[r2SCAN with HSE06 band edges] triclinic K3Ge(OH)S3·H2O (P-1), antimony substitutional on germanium (remark: further charges may be stable): trap level Et − Ev (+/-) = 2.30 eV, trap depth Ec − Et (+/-) = 1.97 eV
[r2SCAN with HSE06 band edges] pyrite-type O2Sn (Pa-3), chlorine substitutional on oxygen, growth conditions giving the lowest defect formation energy (remark: further charges may be stable): E_form (EF at midgap) = 1.07 eV
[r2SCAN+rVV10] KHg(CN)2I (Cmcm): size of the Hg NMR quadrupolar coupling CQ = 804 MHz, highest zero-field quadrupole resonance frequency of the Hg nuclei = 402 MHz, C-site Vzz = -5.19 ×10²¹ V/m²
[r2SCAN+rVV10 with independent particles and G0W0's gap, where absorption reaches 1 per μm] CuInTe2 (I-42d), on the r2SCAN+rVV10 structure: calculated optical gap E_opt = 1.00 eV; vs lab value: band gap = 1.06 eV
[DFT-HSE06] ZnSi0.125Sn0.875As2 (I-42d), random solid solution: calculated bowing parameter b of the energy gap = 0.33 eV
[DFT-r2SCAN] Sr3Ru2O9 (P-1): absolute difference between majority- and minority-spin VBM energies = 0.15 eV, CBM offset between the two spin channels = 0.19 eV
[r2SCAN with HSE06 band edges] tetragonal O4PdTi (I41md), niobium substitutional on titanium, in equilibrium with the host's decomposition products (remark: further charges may be stable): E_form (EF at midgap) = -0.22 eV
[r2SCAN + SOC] orthorhombic ordered Ba1.5Sr0.5Si (Pmc21), holes in the valence band (remark: The undoped crystal's own electrons and holes change the coefficient by 10 μV/K or more up to 10¹⁹ per cm³ at 600 K and up to 10²⁰ at 900 K, and the second set's often at heavier doping and lower temperature too. Those values, of which some even have their sign reversed, hang on the gap, and on giving electrons and holes the same relaxation time. r2SCAN usually makes a gap too narrow. HSE06 gives these bands a gap of 0.60 eV): maximum S²σ/τ at room temperature for abs(S) ≥ 100 μV/K = 6.2 ×10¹⁰ W/(m K² s)